Calculated properties

- (110)-oriented zinc-blende CdTe surface [F-43m, #216], 6.8 Å thin film: GGA-PBE IP 5.3 eV; vs measured: ionisation energy = 5.78 eV ((110) face)
- cubic BaF2 [Fm-3m], (111) surface, 14.5 Å film: WC IP 6.9 eV
- (010)-oriented GeSb2SnTe5 surface [Cm, #8], 6.2 Å thin film: vdW-DF-cx IP 4.6 eV
- In2Ga2AlP5 [Cm], (010) surface, 4.0 Å film: GGA-PBEsol IP 5.6 eV
- (11-20)-oriented GaInNSb surface [P3m1, #156], 3.9 Å thin film: GGA-PBEsol IP 5.0 eV
- BN, Si substituting for B in a sheet, under +1.6% of biaxial strain in its plane, 1 in 16: DFT-LDA IP 4.6 eV
- (11-20)-oriented AlAsInP surface [R3m, #160], 6.1 Å thin film: GGA-PBE IP 5.2 eV
- (10-10)-oriented wurtzite SeZn surface, 13.8 Å thin film: rev-vdW-DF2 IP 5.7 eV; vs measured: SeZn (F-43m): ionisation energy = 6.7 eV (approximate)